Simulation summary

r²SCAN run on Zr2Co2Pb in P4/mbm finished: net moment = 0.00 μB per atom
HSE06 run on CdZn2S3 in Cmc21, temperature: 300 finished: lattice thermal conductivity along c at 300 K by the Boltzmann equation in HSE06 = 13.67 W/(m K)
r²SCAN run on CeCoAl4Si2 in P4/mmm finished: calculated band gap = 0.00 eV
r²SCAN run on Zr4SiC3 in Cmcm finished: bulk modulus = 192 GPa
r²SCAN run on InPd2Y2 in P4/mbm finished: energy of formation = -0.92 eV per atom
HSE06 run on rock-salt BaS in Fm-3m finished: energy of formation = -2.31 eV per atom [experiment: formation enthalpy -459 kJ/mol (298 K, thermochemical tables)]
Meep, on r2SCAN run on La5CS4 in I4/m finished: wire-grid extinction ratio at 365 nm = 8.1 dB, wire-grid transmittance at 365 nm = 75 %
r2SCAN+D4 run on GeSe (germanium selenide) in Cmcm finished: density = 4.74 g/cm³, energy above competing phases = 21 meV/atom, states at Fermi level = 0.07 per eV per atom [experiment: GeSe (Pnma): density 5.6 g/cm³]
r²SCAN run on TiZr4SiSb2 in I4/mcm finished: volume = 20.2 Å³ per atom
r2SCAN, from the Fermi surface run on Tl2Rh3S2 in R-3m finished: mean plasma frequency = 2.95 eV
r²SCAN run on (111) Sn2Pd2Nd surface in P4/nmm finished: surface energy = 1.07 J/m²
r2SCAN with the gap of HSE06, with independent particles run on rhombohedral BiFeO3 in R3c, gap: HSE06, wavelength: 257, period: 100, width: 30, height: 150 finished: film's refractive index n at 257 nm = 2.96, film's extinction coefficient k at 257 nm = 0.71
vdW-DF-cx run on Ru3W in P6_3/mmc finished: volume = 13.9 Å³ per atom
r2SCAN's bands fitted to HSE06's (with spin-orbit coupling) run on LaGaSe2 in R-3m, temperature: 600, bands: hse06, carriers: holes, doping: 19 finished: band gap of the bands used, in HSE06 with spin-orbit coupling = 1.53 eV
r2SCAN+U run on CrFe3Zn2O8 in R-3m finished: shear modulus = 76 GPa, Young's modulus = 200 GPa
HSE06 run on K2AlF5 (potassium pentafluoroaluminate) in P4/mmm finished: calculated least direct gap = 8.83 eV